Task: estimate the DFT (LDA) result for InBr in Cmcm (+2% uniaxial strain along [100]).
Answer: frequency of the lowest Γ-point optical mode (negative values denote imaginary frequencies) 22.55 1/cm

Q: What does r2SCAN+D3(BJ)-ATM give for cubic BSb (remark: without LO-TO splitting)?
A: The ω_max(Γ) is 603 1/cm.

Task: estimate the optB86b-vdW+U result for Sb2Sr2CdFe2O8 in I4/mmm.
Answer: largest on-site spin moment 3.459 Bohr magnetons

Task: estimate the rev-vdW-DF2 result for InGaNSb in Pmm2 (remark: without LO-TO splitting).
Answer: ω_max(Γ) 494 1/cm

Task: estimate the DFT-PBEsol result for a 2D sheet of Ge2WCrTe6 (biaxially strained in plane by +4.8%).
Answer: WF 4.8 eV

Task: estimate the DFT (LDA) result for anatase-type SnO2 in I41/amd (+3% uniaxial strain along [001]).
Answer: strain averaged over the two transverse directions -0.922 %

Q: What does DFT-r2SCAN give for TaReS4 in P-6m2?
A: The DOS within ~0.2 eV of E_F is 0.677 states/eV per atom.

Q: What does DFT-PBEsol give for AlTaO4 in I41/amd?
A: The lattice parameter a is 6.398 Å, the length of lattice vector c is 6.199 Å, the density ρ is 7.118 g/cm³ and the average nearest-neighbor distance ⟨d_NN⟩ is 1.779 Å.
Measurements on AlTaO4 (alumotantite, Pbcn) find a density of 7.47 g/cm³.

Q: What does DFT-PBEsol give for LiPO3 in R-3c?
A: The density ρ is 2.691 g/cm³, the average nearest-neighbor distance ⟨d_NN⟩ is 1.622 Å, the lattice parameter a is 4.960 Å, the length of lattice vector c is 14.93 Å and the mean bond length between the P site and its 3 nearest neighbours is 1.493 Å.
Experiment gives LiPO3 (phase not stated) a density of 2.461 g/cm³.

Task: estimate the DFT-PBEsol result for rock-salt TlCl in Fm-3m.
Answer: density ρ 6.325 g/cm³, average nearest-neighbor distance ⟨d_NN⟩ 3.158 Å, lattice parameter a 6.315 Å and mean bond length between the Tl site and its 6 nearest neighbours 3.158 Å
In experiments on it, the density is 6.37 g/cm³ (NaCl structure). In experiments on TlCl (Fm-3m), a = 6.3 Å (film).

Q: What does GW (G0W0 from PBEsol) give for BaTiO3 in Pm-3m?
A: The computed band gap is 3.3 eV.
In the lab, it shows a band gap of 3.41 eV (thermal gap from high-temperature equilibrium conductivity (above 600 C), conductivity minimum vs PO2).

Q: What does GFN1-xTB (tight binding) give for Cu7Al in R-3m (-0.8% biaxial strain parallel to (11-20))?
A: The V/N is 15 A^3/atom.